Crystal  Symmetry  System  Functional  Remark  Result  measured
rutile titania  P4₂/mnm  -  MACE-MPA-0 (machine-learned potential)  -  volume 10.7 Å³/atom  volume = 10.41 Å³/atom (diffraction)
InFeIr2  Fm-3m  -  DFT (LDA)  -  density of states within about 0.2 eV of the Fermi level 0.977 states/eV per atom; mean Fermi velocity 1.919 10⁵ m/s; spin polarisation near the Fermi level -80.13 %; largest spin moment on one atom 3.026 μB  -
moganite (silicon dioxide)  -  -3% uniaxial strain along [100]  DFT-PBEsol  doubtful  hole mass (harmonic mean over directions) 3.081 m_e  -
KRhCl₆  R3̄  -  DFT-PBEsol  -  volume 22.9 Å³/atom  -
Sc₃Ni₂Ag₃  P6̄2m  -  SevenNet-l3i5 (machine-learned potential)  -  formation energy -0.42 eV/atom  -
ordered HgS₀.₄Te₀.₆  I4̄m2  +1.12% shear strain between [001] and [110]  SG4  -  energy relative to the unstrained cell 0.169 meV/atom; shear stress 0.157 GPa  -
CsK3S2  Fmmm  -  MACE-MPA-0 (machine-learned potential)  -  shear modulus (Hill average) 7.87 GPa; Young's modulus (Hill average) 20.34 GPa; highest zone-centre vibration of the computed cell 180.1 cm⁻¹; energy relative to the P-4m2 order -0.394 meV/atom; Poisson's ratio (Hill average) 0.292; longitudinal speed of sound in a polycrystal 3.422 km/s  -
TaMoSi₂C₄  P3m1  P3m1 order with 40% unlike pairs  DFT-HSE06  -  density of states within about 0.4 eV of the Fermi level 0.289 states/eV per atom  -
Ga₄As₃F₃  Cm  -  SevenNet-0 (machine-learned potential)  without LO-TO splitting  highest zone-center phonon frequency 419 cm-1  -
Sr₂Sc₂O₅  P4/mmm  -3% uniaxial strain along [100], other dimensions held  DD-RSH-CAM  -  calculated band gap 4.88 eV  -
Mg₂Hg₃ZnS₆  P3m1  at 2 GPa  r²SCAN0  -  calculated band gap 2.43 eV  -
Hf₃Sb₄  I4/mmm  -  PET-OMAD-S (machine-learned potential)  without LO-TO splitting  highest zone-center phonon frequency 176 cm-1  -
SrCu2SbF8  P-1  -  DFT-r2SCAN  -  formation energy -2.49 eV/atom  -
ordered IrSnSe₀.₅S₀.₅  Pc  +1.2% biaxial strain in the (010) plane  DFT-r2SCAN  -  volume 20.0 Å³/atom  -
ordered Mg₀.₄Zn₀.₆S  I4̄m2  on the lattice of Mg2Cd3S5  PBEsol+D3(BJ)  -  mean electron effective mass 0.18 m_e  -
CoMnVS₄  Cm  spins 120° spiral  AM05  -  net magnetic moment 0.00 μB/atom  -